DFT results

## CoRu₄Ta₂Ti₃ [P4mm, No. 99], (1 1 0) face, t_film = 6.4 Å
HISS results
mean density of states in a window of roughly ±0.2 eV centred on EF: 0.517 states/eV per atom

## PdCoAs₆ [C2/m, No. 12], (1 0 0) face, t_film = 8.4 Å
HSE06 results
mean density of states in a window of roughly ±0.2 eV centred on EF: 0.152 states/eV per atom

## FeNi₃ [P6₃/mmc, No. 194], (0001) face, t_film = 4.0 Å
r2SCAN+rVV10 results
remark: doubtful
net magnetization: 1.37 μ_B/atom

## Ir₆FeCr [Pmma, No. 51]
PET-OMat-S (machine-learned potential) results
remark: not the ground state
E_f: -0.14 eV per atom

## L12 InNi₃
LDA results
mean density of states in a window of roughly ±0.4 eV centred on EF: 1.278 states/eV per atom
spin polarisation near the Fermi level: -20.99 %
largest atomic spin magnetic moment: 0.190 μB

## RbPbSbCl6 [P312], neutral O interstitial, 27-atom cell, from the pure elements
PBEsol results
formation energy E_f: 0.31 eV

## InZnZr₄C₂ [P6̄m2, No. 187], (112̄0) face, t_film = 8.3 Å
r2SCAN results
average nearest-neighbor distance: 2.346 Å
film thickness (nucleus to nucleus): 6.628 Å
minimum nearest-neighbour distance: 2.154 Å

## In4GaAs5 [I-4], (100) surface, 9.5 Å film
r2SCAN results
electron affinity χ: 3.80 eV

## kesterite-type CZGeS, Zn-site Sn, 1/5 substitution
LDA results
calculated largest energy gap near the Fermi level: 0.464 eV
calculated highest occupied to lowest unoccupied eigenvalue gap: 0.464 eV
experiment: undoped Cu2ZnGeS4 (I-4): band gap 2.25 eV (single crystal, spectroscopic ellipsometry at room temperature)

## ZnAg₂Ca₃ [Cmmm, No. 65], (1 0 0) face, t_film = 12.8 Å
HSE06 results
remark: doubtful: it includes the strain energy of another functional's geometry
specific surface energy: 0.59 J/m^2

## HfPbSc₂O₆ [R3, No. 146], Sc-site Mn (site 2 of 2), 1/8 substitution
TM results
remark: doubtful: it includes the strain energy of another functional's geometry
energy of substitution: 5.54 eV

## Zn₂Ag₃Mg₃ [Immm, No. 71]
PET-OMat-S (machine-learned potential) results
minimum optical phonon frequency ω_min at the Γ point (imaginary modes negative): 21.68 cm^-1

## ZnBaCl₄ [Pbcn, No. 60], (0 0 1) face, t_film = 6.8 Å
r2SCAN+D4 results
calculated lowest direct band-gap energy E_dir: 5.505 eV

## Ni2InSn3 [P42/mcm]
PET-OMat-S (machine-learned potential) results
E_f: -0.19 eV per atom

## InSr₂Ba [P4mm, No. 99]
PBEsol results
mean density of states in a window of roughly ±0.4 eV centred on EF: 1.051 states/eV per atom

## Ti₂SnBaO₆ [P4mm, No. 99], O-site Cl (site 4 of 4), 1/24 substitution
PBEsol results
energy of substitution: 2.95 eV

## AuPd₂Ca₃ [P4/mmm, No. 123], (1 1 0) face, t_film = 4.9 Å
HSE06 results
mean density of states in a window of roughly ±0.2 eV centred on EF: 0.384 states/eV per atom

## In₄PtMg [I4/mcm, No. 140], Pt-site Ni, 1/4 substitution
r2SCAN results
mean density of states in a window of roughly ±0.4 eV centred on EF: 0.371 states/eV per atom

## scheelite scandium orthovanadate, Sc-site Ni, 1/10 substitution
r2SCAN results
energy of substitution: 9.36 eV

## Pd2AgSe4 [I41/amd], In substituting for Ag, 1 in 4
rev-vdW-DF2 results
remark: doubtful: it includes the strain energy of another functional's geometry
energy of substitution: -0.57 eV

## C15 Ni₂Yb, neutral Ni-on-Yb antisite defect, supercell of 24 atoms
PBEsol results
average outward displacement of the defect's nearest neighbors: -0.064 Å
maximum host-atom displacement Δr_max: 0.165 Å

## BeK₂O₂ [P2₁/c, No. 14], (0 1 0) face, t_film = 8.6 Å
PBEsol results
ionization potential (IP): 3.42 eV

## VZrNb₁₆ [C2/m, No. 12]
GFN1-xTB (tight binding) results
volume per atom: 18.8 Å³ per atom

## Cu₃PS₂Se₂ [Pmn2₁, No. 31], Se-site Sb (site 1 of 2), 1/8 substitution
r2SCAN+D4 results
remark: doubtful: the moment doesn't fit the electron count, so bands are partly filled on this k-mesh
total spin magnetic moment of the cell: 0.852 μB
largest atomic spin magnetic moment: 0.160 μB